First-principles data

Calculations on ordered Hf0.5Zr0.5Ta2MoC3 [No. 6] ((010) biaxial strain, ε = +0.75%) with PBEsol yield an atomic volume of 12 Å^3/atom.
Calculations on C6H8N8O8 [C2/m] (at 1.5 GPa) with PET-OMAD-S+D3(BJ) (machine-learned potential) yield an atomic volume of 9 Å^3/atom. Experimentally, C6H8N8O8 (C2/m) at ambient pressure has a volume of 9.69 Å³/atom (294 K, diffraction).
With PET-OMAD-S (machine-learned potential), we obtain for Cs2 In1 Sb1 [No. 11] (uniaxial strain ε = +1% along [010]) an atomic volume of 47 Å^3/atom.
With r2SCAN+rVV10, we obtain for Mo1 S1 Se3 V1 [No. 156] a ΔHf of -0.7 eV per atom.
With PBEsol, we obtain for Au2 Ga1 Ge2 [No. 36] (constrained to the Au2GaSn2 lattice) a calculated Eg of 0.0 eV.
With GAM, we obtain for Bi1 In1 O8 Ta2 [No. 82] (constrained to the InBiV2O8 lattice) an electron effective mass m* of 0.89 m0.
Calculations on C4H8N10O8 [No. 2] with r2SCAN+D3(BJ) (remark: doubtful) yield a harmonic mean of the directional hole effective masses of 6.781 m0.
With PBEsol, we obtain for Ge1 O3 Zr1 [No. 160] a bulk modulus of 116 GPa.
With HSE06, we obtain for Pb1 S4 Tl2 Zn2 [No. 12] an atomic volume of 26 Å^3/atom.
With SevenNet-0 (machine-learned potential), we obtain for Ge1 In1 Pt6 [No. 69] (remark: without LO-TO splitting) a highest optical phonon frequency at Γ of 161 cm^-1.
Calculations on F6 Fe1 Nb1 [No. 225] with r2SCAN yield an atomic volume of 16 Å^3/atom. When F6 Fe1 Nb1 (R-3) is measured, the volume is 14.92 Å³/atom (diffraction).
With r2SCAN0, we obtain for Al3 Ca3 O14 Sn2 Ta1 [No. 150] a calculated lowest direct bandgap of 5.943 eV.
With r2SCAN, we obtain for S4 Sc3 [No. 12] ((010) biaxial strain, ε = -0.75%) an electronic density of states near the Fermi level (within about 0.2 eV) of 0.294 states/eV per atom, a strain-induced change in total energy of 1.294 meV per atom and a ⟨σ∥⟩ (tension positive) of -1.202 GPa.
Calculations on Cr1 Ir3 Mn2 [No. 38] with PBEsol yield a calculated Eg of 0.0 eV.
Calculations on InGa2 [I4/mmm] (+3% biaxial strain in the (001) plane) with r2SCAN (remark: doubtful: the k-mesh, or the interpolation on it, may be too coarse) yield an atomic volume of 22 Å^3/atom.
Calculations on Pt1 Se8 Sn2 Ti1 [No. 10] with r2SCAN+D3(BJ) (remark: doubtful: the gap is so narrow that the bands may be crossed or inverted) yield a calculated Eg of 0.1 eV.
Calculations on ordered Ag2SiTe0.5Se2.5 [No. 8] with PBEsol yield a ΔHf of -0.2 eV per atom.
With WC, we obtain for Ag1 Bi2 Cu1 O4 [No. 187] (constrained to the Y2CuAgO4 lattice) (remark: doubtful: the gap is so narrow that the bands may be inverted) an electron effective mass m* of 0.38 m0.
Calculations on Ni1 O1 [No. 225] with revTPSS (remark: not the ground state) yield an electronic density of states near the Fermi level (within about 0.2 eV) of 0.211 states/eV per atom, a mean magnitude of the group velocity on the Fermi surface of 2.293 10⁵ m/s, a spin polarisation in the vicinity of the Fermi level of 38.84 % and a largest local spin magnetic moment μ_spin of 1.632 Bohr magnetons. When it is measured, the ordered moment is 2 μB (for Ni, bulk).
Calculations on Br1 Ca1 O6 Rh1 [No. 149] ((0001) biaxial strain, ε = +2.4%) with r2SCAN yield an atomic volume of 13 Å^3/atom.
Calculations on Ge4 P4 Ru1 [No. 1] (uniaxial strain ε = -1.5% along [100]) with PBEsol yield a calculated Eg of 1.0 eV.
With PBEsol, we obtain for ordered Ba0.5Sr0.5O [No. 187] (uniaxial strain ε = +1% along [11-20]) a strain-induced change in total energy of 0.494 meV per atom and a uniaxial stress σ (positive in tension) of 0.949 GPa.
With DD-RSH-CAM, we obtain for C5 Cu1 N6 O1 Os1 [No. 107] an E_onset (α = 10 μm⁻¹) of 6.851 eV, a reflectance at 589 nm of 5.071 %, a n(589 nm) of 1.581, a k at 589 nm of 0.000, a n(193 nm) of 1.960 and a k at 193 nm of 0.028.
Calculations on Pt1 S8 Sn2 V1 [No. 164] with HSE06 yield a largest local spin magnetic moment μ_spin of 1.197 Bohr magnetons.
With PBEsol, we obtain for Cu2 Ge1 Te4 Zn1 [No. 121] an atomic volume of 27 Å^3/atom.
Calculations on PdGeS [Pca21] (+1.5% biaxial strain in the (010) plane) with mBJ yield an E_onset (α = 10 μm⁻¹) of 1.012 eV, a reflectance at 589 nm of 52.79 %, a n(589 nm) of 4.800, a k at 589 nm of 2.652, a n(193 nm) of 1.412 and a k at 193 nm of 1.699.
Calculations on F2 La2 O1 Se1 [No. 166] (under 4 GPa pressure) with r2SCAN yield a cell length a of 4.103 Å, a lattice parameter c of 43.92 Å, a density of 6.393 g/cc, a mean nearest-neighbour distance of 2.499 Å, a smallest first-neighbour distance of fluorine of 2.377 Å and a longest F bond length in the first coordination shell of 2.704 Å. When F2 La2 O1 Se1 (R-3m) at ambient pressure is measured, a = 4.181, c = 44.782 Å (single crystal, single-crystal X-ray diffraction).
With rVV10, we obtain for C13H12N2O2 [P-1] (at 1 GPa) a cell length a of 6.262 Å, a lattice constant b of 8.486 Å, a lattice parameter c of 10.62 Å, a density of 1.531 g/cc, a mean nearest-neighbour distance of 1.158 Å and a smallest first-neighbour distance of hydrogen of 1.087 Å. In the lab, C13H12N2O2 (P-1) shows a = 6.737, b = 9.515, c = 10.495 Å (single crystal, 298 K, single-crystal X-ray diffraction, on the paper's own axes).
With MACE-MPA-0 (machine-learned potential), we obtain for Cr1 Ni6 Sb1 [No. 123] a lowest zone-center optical phonon frequency (negative if imaginary) of 103.3 cm^-1.
Calculations on Fe1 Mn1 Nb1 Sc1 [No. 216] with PBEsol yield an atomic volume of 14 Å^3/atom.
Calculations on GeSiO3 [Pm-3m] (on the lattice of GeTiO3) with HSE06 yield a mean nearest-neighbour distance of 2.079 Å and a mean bond length between the Si site and its 6 nearest neighbours of 1.920 Å.
Calculations on CdBe4S2Se3 [I-4m2] with r2SCAN yield an atomic volume of 18 Å^3/atom.